[r2SCAN] AgMg2F5 [Cmcm], at 300 K: cubic forces at classical thermal displacements percent of harmonic = 21, four phonon percent of heat carrying phonons scattering = 15, tunnelling percent of conductivity = 18
[r2SCAN] Sr6GaN5 [P6_3/mcm, #193]: volume = 20.9 Å³ per atom [expt.: volume 20.85 Å³/atom (173 K, diffraction)]
[r2SCAN] RbAsF6 [R-3, #148]: vibrational free energy (50 K) = 57 meV/atom, vibrational free energy (100 K) = 53 meV/atom, vibrational free energy (200 K) = 37 meV/atom, vibrational free energy (298 K) = 12 meV/atom, vibrational free energy (600 K) = -99 meV/atom, vibrational free energy (1000 K) = -304 meV/atom
[r2SCAN] NaVO2F2 [P2_1, #4]: largest longitudinal e = 2.97 C/m², largest longitudinal d = 31.4 pC/N, largest shear d = 36.3 pC/N, size of hydrostatic d = 11.7 pC/N, largest longitudinal g = 105 mV m/N, largest thickness coupling k2 = 26.1 %